First-principles data

Compound  Space group  Case  Functional  Remark  Result  expt.
gas-phase dissociative electron attachment e⁻ + InMe(NMe2)2 → In(NMe2)2 + CH3⁻  -  -  r2SCAN-D4//ωB97X-D3(BJ)  not checked against measurements  thermodynamic energy threshold E_thr at 0 K 2.38 eV  -
bixbyite scandium sesquioxide  -  P interstitial (P_i)  DD-RSH-CAM  -  nearest-neighbour P–O distance, charge state +5 1.51 Å; nearest-neighbour P–O distance, charge state +3 1.59 Å; nearest-neighbour P–O distance, charge state +1 1.69 Å; nearest-neighbour P–O distance, charge state -1 1.64 Å  -
Al-terminated CsCl-type RuAl(210) with a flat, clean surface  -  primitive surface cell  r2SCAN  -  surface interlayer relaxation Δd12/d0 (negative for contraction) -21.8 %  -
amorphous Ga-Zn-O with Ga:Zn = 1:2  -  Zn atom (bonded to 4 O at 1.89 to 2.45 Å), defect-free quenched configuration #1  LAK on r2SCAN geometries  such values missed their lab check; a learned potential made the glass  ⁶⁷Zn quadrupolar coupling constant C_Q 37.5 MHz  -
amorphous InGaZnO4 of low density (5.53 g/cm³)  -  O atom (bonded to 1 In and 2 Ga; 2.83 Å from the defect) at an O vacancy holding one H (charge +1; as H on metal; the missing O was bonded to 1 Ga and 2 Zn; nearest metals Ga at 1.7 Å, Zn at 2.0 Å, Ga at 3.0 Å, Zn at 3.1 Å and Ga at 3.7 Å)  LAK on r2SCAN geometries  such values missed their lab check; a learned potential made the glass  oxygen-17 quadrupolar coupling C_Q 5.63 MHz  -
bilayer of H-MoSTe (Te-Mo-S from the bottom) on WSe2 in AbA BcB stacking  -  stacking sequence read from the bottom up, capital letters denote anions, lattice-matched by strain  LDA  not checked against measurements  absolute VBM position (referenced to the vacuum above) -6.182 eV; CBM vs. vacuum (top surface) -5.233 eV  -
Sc5Si3  P63/mcm  -  optB88-vdW//rev-vdW-DF2  -  E_f -0.77 eV atom⁻¹  formation enthalpy = -0.9316 eV/atom (solute-solvent drop calorimetry at 1473 K)
a-HfO2 with a surface OH coverage of 6.7 per nm²  -  reaction O-H* + HfCp(NMe2)3 → O-Hf(C5H5)(NMe2)2* + HNMe2 (HfCp(NMe2)3 = (cyclopentadienyl)tris(dimethylamido)hafnium) at a full inhibitor layer of CF3COOH (bound by CF3COOH + OH* → C2O2F3* + H2O; 4.2 per nm²), 1.19 nm² of surface per supercell  r2SCAN+rVV10  an unconfirmed saddle; one patch of a glass that a learned potential made  TS bond length of the reacting H–N pair 1.10 Å; TS bond length of the reacting Hf–O pair 3.32 Å; TS bond length of the reacting O–H pair 1.48 Å; TS bond length of the reacting Hf–N pair 2.25 Å  -
process e⁻ + SnCl3(NH2) → SnCl3⁻ + NH2 (DEA, gas phase)  -  -  CCSD(T)//ωB97X-D3(BJ)  not checked against measurements  thermodynamic energy threshold E_thr at 0 K -1.02 eV  -
otherwise H-covered 4H-SiC(0001) with bilayer steps  -  reaction H(g) + Cl* → HCl(g) (abstraction by a radical) at a surface C atom at a step's edge, a neighbouring C bears H, 2.62 nm² cell  r2SCAN+rVV10  -  transition-state interatomic distance of the H–Cl bond made in the reaction 2.00 Å; transition-state interatomic distance of the C–Cl bond broken in the reaction 1.89 Å; lower bound on the imaginary frequency of the transition state 340 cm-1  -
ZnO (zinc monoxide)  -  Ru dopant on a Zn site (RuZn), charge +1, spin 5/2, about C3v symmetry, nucleus: O with 4 Zn at 1.97 to 2.01 Å, 3.19 Å from the atom with the most spin  DD-PBE0 on HSE06 geometries  -  ¹⁷O Fermi contact term -0.51 MHz; electron–nuclear dipolar coupling constant T for ¹⁷O (A∥ = A_iso + 2T) -0.41 MHz; oxygen-17 quadrupole coupling constant (QCC) 0.25 MHz; Voronoi atomic spin population ρ 0.008 electrons  -
aqueous conversion of [TiO(C2H4NO2)(OH)2(H2O)]⁻ (distorted octahedral, singlet, ligand bound by 1 amine N and 1 carboxyl O) to [Ti(C2H4NO2)(OH)4]⁻ (octahedral, singlet, ligand bound by 1 amine N and 1 carboxyl O)  -  balanced by liquid water; ligand, in any protonation state: glycinate  ωB97M-V/SMD//B3LYP-D4 with no outer waters  not checked against measurements  change in standard Gibbs free energy at 25 °C 1.2 kJ mol⁻¹  -
gas-phase dissociative electron attachment e⁻ + TaCl3(OiPr) → TaCl3 + OiPr⁻  -  -  PBE0-D3(BJ)//ωB97X-D3(BJ)  not checked against measurements; a ground state's spin is unsure  thermodynamic energy threshold E_thr at 0 K 2.95 eV  -
gaseous RuHCl2⁺  -  cation of: dichlorohydridoruthenium  ωB97M-V//ωB97X-D3(BJ)  -  spin multiplicity of the lowest electronic state 3  -
Ru (0001), bare  -  reaction Ru(dmbd)(CO)3 → Ru(dmbd)(CO)2* + CO* (Ru(dmbd)(CO)3 = tricarbonyl(2,3-dimethylbutadiene)ruthenium) at a full inhibitor layer of ethanol (bound by EtOH → C2H5O* + ½ H2; 5.7 per nm²), less one molecule per cell,, lateral cell area 1.57 nm², under 10 Pa of gas  transition-state theory on r2SCAN+rVV10  not checked against measurements; from a constrained structure, not a true saddle; the inhibitors move aside, over an unknown barrier; the rate leaves out the wait in a deeper state, so may be far too fast; the top may be a constrained point on the way into the layer; with estimated vibrations  base-10 logarithm of the Arrhenius A factor for reaction from the adsorbed precursor state in s⁻¹ at 250 °C 12.1; log10 of the surface reaction rate constant relative to the adsorbed state, k in s⁻¹, T = 250 °C 1.2  -
bare Cu(111)  -  C atom (bonded to H, O and C) of intact adsorbed MeCHO, coverage 1.14 per nm²  r2SCAN ΔSCF on r2SCAN+rVV10 geometries  -  binding energy of the C 1s photoemission line (zero at the Fermi level, calibrated using one measured line) 285.87 eV  -
bare Mo(110)  -  W atom (in C5O5W; bonded to 5 C, and to 2 Mo of the surface) of the adsorbed product of the step W(CO)6 → W(CO)5* + CO*, coverage 0.89 per nm²  RPBE ΔSCF on r2SCAN+rVV10 geometries  its lab check passed, but had no case like this; its calibration, in a metal, may not carry over; the product may have lower forms; less sure for a transition metal in a compound  binding energy of the W 4f7/2 photoemission line (zero at the Fermi level, calibrated using one measured line) 31.21 eV  -
α-quartz silicon(IV) oxide  -  N dopant on an O site adjacent to a P dopant on a Si site (NO–PSi), charge-state-specific ground-state geometry  HSE06  not checked against measurements  formation energy relative to the unstrained crystal at -1.5% hydrostatic volume strain, defect charge 0 -16 meV; formation energy relative to the unstrained crystal at +1.5% hydrostatic volume strain, defect charge 0 17 meV; strain-induced shift in formation energy under -2% in-plane biaxial strain on (001), charge state q = 0 -36 meV; strain-induced shift in formation energy under +2% in-plane biaxial strain on (001), charge state q = 0 39 meV; formation enthalpy change of the defect in charge state 0 with uniaxial loading along [100] to -1% strain, preferred orientation -20 meV; formation enthalpy change of the defect in charge state 0 with uniaxial loading along [100] to +1% strain, preferred orientation 2 meV  -
BaPb3  R-3m  r2SCAN structure  r2SCAN + Boltzmann transport with a constant relaxation time  this method missed its lab check on Hall coefficients for a constant mean free path; so anisotropic that a polycrystal's value can lie far from the mean  ordinary Hall coefficient for B ∥ a and ωcτ ≪ 1 at 295 K (RH < 0 for electrons) 2.56 ×10⁻¹⁰ m³/C; low-field ordinary RH (295 K, H ∥ c) 1.46 ×10⁻¹⁰ m³/C; directionally averaged low-field Hall coefficient R0 at T = 295 K 2.19 ×10⁻¹⁰ m³/C  -
Si(100)-2×1 with the dangling bond of every dimer atom saturated by one Cl  -  etch step (*O)(*Si)(*SiCl)SiCl + Cl2(g) → (*O)(*Si)SiCl2 + *SiCl2 (Cl2 breaking the Si-Si dimer bond; O inserted in one of its back bonds), simulation box with 1.18 nm² in-plane area  rev-vdW-DF2//r2SCAN+rVV10  not checked against measurements; the molecule's second half may instead land elsewhere or escape  reaction energy ΔEr (product relative to isolated reactants) -2.20 eV  -
wurtzite BeO with Zn on 16.7% of the cation sites  -  stress-free, one quasi-random Be40Zn8O48 cell  r2SCAN+rVV10  -  crystal density 3.787 g/cm^3; effective polar-mode frequency perpendicular to the c-axis 645 cm-1; c-axis effective polar phonon wavenumber 607 cm-1  -
Ti single atom + V_S(top) in free-standing 1T-ZrS2 monolayer  -  where the adatom comes to rest from above, 2D periodic sheet model with 47 atoms  r2SCAN+rVV10  -  highest occupied molecular orbital (HOMO) energy with respect to the vacuum on the atom's side of the sheet -4.90 eV; LUMO energy referenced to vacuum at the atom-bearing face -4.75 eV  -
gas-phase dissociation TiF2(NMe2) → TiF(NMe2) + F  -  -  r2SCAN-D4//ωB97X-D3(BJ)  not checked against measurements  bond dissociation energy (BDE) at 0 K 6.62 eV  -
In-Ga-Zn oxide (amorphous, 1:2:1 metal atomic ratio)  -  O atom (bonded to 3 Ga; 3.82 Å from the defect) at interstitial H (charge -1; as H on metal; nearest metals Zn at 1.7 Å, Ga at 1.9 Å, Zn at 2.6 Å, Ga at 2.9 Å and In at 3.0 Å)  r2SCAN  such values missed their lab check; a learned potential made the glass; usually not the lowest form at this charge; includes a lasting rearrangement of the glass  oxygen-17 quadrupolar coupling C_Q 5.54 MHz; electric-field-gradient (EFG) asymmetry η 0.43  -
a 6-atom Ta cluster on bare GaN(10-10)  -  unreacted with the surface  PBEsol  the same calculation in r2SCAN+rVV10 missed its lab check; a larger cell may hold a lower, longer shape; rests on an intact structure that is metastable against reacting with the surface; the flat form isn't level  energy of the heaped or upright form less the flat-lying form 0.54 eV  -
interstitial O in amorphous In-Ga oxide (In:Ga = 3:1)  -  at a site where it rests at charge 0 as a peroxide ion, with O bonded to In at 2.12 Å, In at 2.24 Å, and O bonded to In at 2.20 Å, In at 2.28 Å, Fermi level at the conduction band minimum, against ½O2  HSE06 (relaxed in HSE06)  a learned potential made the glass; not checked against measurements, and a related check on crystals missed; one site in one model  energy required to form the defect in charge state 0 0.96 eV; energy required to form the defect in charge state -1 0.86 eV; energy required to form the defect in charge state -2 -0.04 eV  -
ZnF2(110) with a single ZnF2 unit added  -  reaction Zn* + 2 F* + 2 HCl(g) → ZnCl2(g) + 2 HF(g) at the added Zn atom (originally bonded to 5 F), periodic surface cell, 1.65 nm² in area  r2SCAN+rVV10  this method missed its lab check on which materials etch  net reaction energy per atom removed 1.25 eV  -
Al(N(CH3)2)2* + RhCl(CO)2* → Al(N(CH3)2)2Cl* + Rh(CO)2* on the Al/Rh-terminated RhAl(110) surface  -  -  rev-vdW-DF2  -  Rh-Cl bond length in the transition state (breaking bond) 2.39 Å; r(Al···Cl) of the newly forming bond in the transition structure 4.00 Å; ν‡ (magnitude of the imaginary frequency, fixed slab) 20 cm-1; net Bader charge of the adsorbate at the transition state -0.99 e; zero-point energy contribution to the forward activation barrier -0.02 eV  -
the gas-phase ion-pair formation e⁻ + Sb(OH) → Sb⁺ + OH⁻ + e⁻  -  -  r2SCAN-D4//ωB97X-D3(BJ)  not checked against measurements; an atom's spin-orbit lowering may be too small  thermodynamic energy threshold E_thr at 0 K 10.30 eV  -
single H substituting for one O in amorphous In–Zn oxide of composition In:Zn = 1:1  -  -  HSE06  a learned potential made the glass; not checked against measurements; only 9 of 21 sites gave a value; in r2SCAN it would probably ionise first at some sites  standard deviation over sites of the lowest single-hop migration barrier for H moving between metal atoms, charge state +1 0.50 eV  -
bare Si0.5Ge0.5(100), with buckled dimers (p(2×2))  -  one impact of a neutral 50 eV Ar atom, incident at 75° from the normal, on a line that passes 1.98 Å from Ge at the top and 1.95 Å from Si 0.9 Å below the top, slab at 0 K, depths below the host's highest atom, negative above it  r2SCAN molecular dynamics  one trajectory, not a mean  r(projectile–nearest atom) at t = 0.8 fs 3.87 Å; r(projectile–nearest atom) at t = 5 fs 3.33 Å; r(projectile–nearest atom) at t = 9.2 fs 2.83 Å; r(projectile–nearest atom) at t = 13.4 fs 2.42 Å; r(projectile–nearest atom) at t = 17.7 fs 2.15 Å; r(projectile–nearest atom) at t = 22 fs 2.09 Å  -
gaseous BH2(iPr)  -  name: isopropylborane  binary-encounter-Bethe (BEB) theory on Hartree-Fock orbitals with an ωB97M-V threshold  not checked against measurements  total electron ionization cross section at 12 eV 0.146 Å²; total electron ionization cross section at 15 eV 1.01 Å²; total electron ionization cross section at 20 eV 3.46 Å²; total electron ionization cross section at 30 eV 7.16 Å²; total electron ionization cross section at 50 eV 10.2 Å²; total electron ionization cross section at 70 eV 10.8 Å²  -